DFT results

compound, space group, system, functional, remark, result, experimental value
HfBe2(10-11) surface, P6/mmm, -, DFT-r2SCAN, "on (10−11), O next to Hf, H to Be and Hf", DFT-r2SCAN reaction barrier for H2O dissociation from the adsorbed molecular precursor 0.35 eV; H2O dissociated-state energy with the fragments next to each other (r2SCAN meta-GGA) -2.45 eV; r2SCAN transition-state energy for H2O dissociation -0.765 eV, -
Ti2Rh5Al, Pbam, dilute solid solution of tantalum, DFT-r2SCAN, -, enthalpy of solution of Ta -1.75 eV; Ta solution enthalpy at saturation -0.07 eV; Ta impurity relaxation volume Ω_rel 2.5 Å^3, -
A15 Ta3Pt, -, -, DFT-r2SCAN, -, net magnetization 0.00 μB/atom, -
Na2TlGdCl6(001) surface, P21, -, DFT-r2SCAN, -, IP 7.28 eV, -
K3AgF6, P21/c, -, DFT-HSE06, -, calculated E_gap 2.96 eV, -
monoclinic Nb6C5, -, -, DFT-r2SCAN, -, V/N 12.2 Å3/atom, volume 12.00 Å³/atom (diffraction)
SrRhAl4Si2, P4/mmm, -, DFT-r2SCAN, -, K_0 95 GPa, -
RuBe3Cd4Sn8P16, I-4, -, DFT-r2SCAN, -, density 4.59 g/cm3; energy relative to the most stable decomposition products 94 meV/atom; cohesive energy per atom 3.37 eV per atom; electronic DOS g(E_F) 0.13 per eV per atom, -
Nb4GaC2, Cmcm, dilute Al solute, DFT-r2SCAN, -, enthalpy of solution of Al -0.16 eV; Al solution enthalpy at saturation 0.32 eV; Al impurity relaxation volume Ω_rel 0.9 Å^3, -
V6IrGa(110) surface, Pm-3, -, DFT-r2SCAN, -, surface energy 3.09 J/m^2, -
ordered BeSe0.5S0.5, P-4m2, -, r2SCAN+rVV10, -, net magnetization 0.00 μB/atom, -
La2H4Se, R-3m, -, DFT-r2SCAN, -, density 5.55 g/cm3; energy relative to the most stable decomposition products -19 meV/atom; cohesive energy per atom 3.98 eV per atom, -